Computed values

ordered Ga0.5Al0.5P0.5Sb0.5, (11-20)-oriented film, ~8 Å thick, indexed on the ordered crystal's axes, outermost Sb replaced by Bi
functional: r2SCAN
ionization potential: 4.99 eV

ordered Hf0.5Zr0.5C(010) (Pmmn), d_slab = 4.6 Å
functional: PBEsol
remark: doubtful
work function: 3.10 eV

ordered Cd0.5Hg0.5Te (R3m), neutral vacant Hg site, supercell size: 28 atoms
functional: PBE
remark: doubtful
net spin moment of the cell: 0.011 μB

ordered WS1.75Te0.25 (P3m1), Br substitutional on S (site 2 of 7), site fraction 1/21
functional: PBE
remark: doubtful: it includes the strain energy of another functional's geometry
substitution energy: 2.13 eV

HfIr3Co3As4 (Amm2)
functional: PBE
density: 12.78 g/cm³
mean distance to the nearest neighbour: 2.410 Å
lattice constant a: 3.697 Å
lattice constant b: 7.102 Å
lattice constant c: 12.19 Å
mean distance from Co to its 2 nearest neighbours: 2.356 Å

TiAl2 (Cmmm), neutral Al vacancy (site 3 of 3), 36-atom cell
functional: r2SCAN
density of states within about 0.4 eV of the Fermi level: 0.511 states/eV per atom

GeSi2N4 (Pm)
functional: MACE-MPA-0+D3(BJ) (machine-learned potential)
formation energy: -0.92 eV per atom

HfTiO4 (P-421m)
functional: LDA
formation energy: -3.68 eV per atom
experimental value: HfTiO4 (orthorhombic alpha-PbO2 type, disordered, Pbcn): formation enthalpy = -2034 kJ/mol (powder, 298 K, oxide-melt solution calorimetry with tabulated oxide enthalpies)

Sc4AlN5 (I4/mmm), (110) surface, 8.8 Å film
functional: PBEsol
ionization potential: 3.59 eV

InFe3O6 (R3), neutral Fe vacancy (site 2 of 3), 40-atom cell
functional: PBEsol
mean outward shift of the defect site's first shell of neighbours: 0.124 Å
largest shift of a host atom: 0.139 Å

ordered Sc0.5Al0.5N (Cm), neutral N self-interstitial, supercell size: 36 atoms
functional: r2SCAN
largest shift of a host atom: 0.589 Å

ordered In0.5Ga0.5P0.5Sb0.5 (Pm)
functional: LAK
remark: doubtful: it includes the strain energy of another functional's geometry
formation energy: -0.29 eV per atom

Ir2RhAl3 (P-3m1)
functional: LAK
volume: 13.6 Å³ per atom

ordered Ta0.5Nb0.5C(110) (P4/mmm), d_slab = 4.4 Å
functional: rev-vdW-DF2
remark: doubtful
density of states within about 0.2 eV of the Fermi level: 0.397 states/eV per atom

CoRu(11-20) (R-3m), d_slab = 7.7 Å
functional: PBEsol
remark: doubtful
net magnetic moment: 0.68 μB per atom

Li2ClF (P4/mmm)
functional: AM05
formation energy: -2.29 eV per atom